Simulation summary

At the PBE+D3(BJ) level, ZrSnS4 [P-3m1] shows a mean atomic volume of 22.2 Å³/atom.

According to GGA-PBE, BaSrZrNbO6 [F-43m] has a mean atomic volume of 14.5 Å³/atom.

At the GGA-PBEsol level, CoNi2RhAl4 [P4/mmm] shows a mean atomic volume of 12.0 Å³/atom.

At the PBE+D3 level, AgInSTe [I212121] (-1.5% uniaxial strain along [010]) shows a mean atomic volume of 28.6 Å³/atom.

At the PET-MAD-S 1.6 (machine-learned potential) level, ordered Hf0.25Ti0.75Se2 [P-4m2] (at a pressure of 1 GPa) shows a mean atomic volume of 22.1 Å³/atom.

According to MACE-MPA-0 (machine-learned potential), ReFe3N [Pm-3m] has a mean atomic volume of 10.6 Å³/atom.

At the vdW-DF-cx level, Ca2LuTaO6 [P4/mmm] shows a mean atomic volume of 13.7 Å³/atom.

At the GGA-PBEsol level, Hg4CI4 [I4/mmm] shows a mean atomic volume of 25.5 Å³/atom.

At the DFT-LDA level, ReMoWO9 [P3m1] shows a mean atomic volume of 13.0 Å³/atom.

At the MACE-MPA-0 (machine-learned potential) level, NbCo [Pm-3m] (+0.5% [111] uniaxial strain) shows a mean atomic volume of 14.6 Å³/atom.

At the GGA-PBEsol level, Ta2Nb5C7 [C2/m] (C2/m chemical order, 38% hetero-pairs) shows a mean atomic volume of 11.0 Å³/atom.

At the PET-OMAD-S+D3(BJ) (machine-learned potential) level, SiSe2 [Ibam] (-2.4% uniaxial strain along [001]) shows a mean atomic volume of 24.3 Å³/atom. As measured, unstrained SiSe2 (Ibam) has a volume of 28.28 Å³/atom (diffraction).